Computed values

CdSnSi2O6 (C2/c) (+2.4% biaxial strain in the (001) plane) was studied in TPSS, where its average electron effective mass equals 1.65 m_e.
Within LDA, Ni is found to have an elastic stiffness constant C$_{11}$ of 360.9 GPa, an elastic stiffness constant C$_{12}$ of 216.8 GPa, an elastic stiffness constant C$_{44}$ of 166.2 GPa, an isotropic Poisson ratio (VRH) of 0.305, a polycrystalline longitudinal sound velocity of 6.582 km/s and a polycrystalline shear wave velocity of 3.488 km/s. When it is measured, the C11 is 245 GPa (single crystal, 300 K), the C12 is 147 GPa (cubic, single crystal, 298 K), the C44 is 124.2 GPa (single crystal, 300 K), the Poisson's ratio is 0.312 (293 K, unmagnetised, soft), the longitudinal speed of sound is 5.63 km/s (293 K, isotropic solid) and the transverse speed of sound is 3 km/s (polycrystal, 295 K).